Compound  Symmetry  System  Functional  Result  lab value
Ca4GdO(BO3)3  Cm  -  HSEsol  local spin moment on Gd 6.84 μ_B  -
alpha-MgH2  P42/mnm, tetragonal  r2SCAN-optimized structure  QSGW with the vertex  computed energy gap 6.39 eV  -
SrIn2As2  P63/mmc  -  GGA-PBE  elastic constant C33 81.2 GPa; elastic constant C44 26.3 GPa; elastic constant C66 29.7 GPa  -
rock salt CdO  -  -  HSE06+D3  Debye temperature θD 376 K  Debye temperature = 255 K (NaCl structure, diffraction, neutral-atom scattering factors, X-ray Debye-Waller factors)
zinc blende CuCl  -  -  GGA-PBEsol  ΔEf -0.41 eV per atom  formation enthalpy = -31.4 kcal/mol (298 K)
ZB GaAs  -  -  PBE0  maximum Gamma-point phonon wavenumber with the LO-TO correction 293 1/cm; Γ-point LO phonon wavenumber 293 1/cm  zone-centre LO phonon = 292 cm⁻¹ (cubic)
Ni2ZrSn  Fm-3m  -  r²SCAN+rVV10  sound velocity, longitudinal 5.21 km s⁻¹; transverse speed of sound 2.51 km s⁻¹; Debye temperature θD 336 K  Debye temperature = 318 K (calorimetric, low-temperature specific heat)
rock salt SrS  Fm-3m, cubic  -  r²SCAN  computed energy gap 2.92 eV  band gap = 4.3 eV (face-centred cubic)
chalcopyrite MnGeP2  -  -  PBE+U  local spin moment on Mn 4.26 μ_B  -
filled skutterudite CeFe4P12  Im-3  -  GGA-PBEsol  average volume per atom 13.4 Å^3/atom  -
As2O5  P212121  -  r²SCAN0  computed smallest valence-to-conduction band separation at the same k-point 5.25 eV  -
Cd1 Cs2 Se8 Sn3  P212121, orthorhombic  -  GGA-PBEsol  ΔEf -0.63 eV per atom  -
NiSO4·H2O  C2/c  -  r²SCAN+rVV10  average volume per atom 9.3 Å^3/atom  volume = 9.52 Å³/atom (273 K, diffraction)
H3 Na1 O6 Se2  P21/c, monoclinic  -  HSE06+D3  computed smallest valence-to-conduction band separation at the same k-point 6.09 eV  optical gap = 4.95 eV (α, single crystal, 293 K, optical absorption edge)
hP12-WB2  -  -  AM05  ΔEf -0.39 eV per atom  -
CaTi2O4-type MgCr2O4  -  -  vdW-DF-cx  elastic constant C33 374 GPa; elastic constant C44 120 GPa; elastic constant C66 127 GPa  -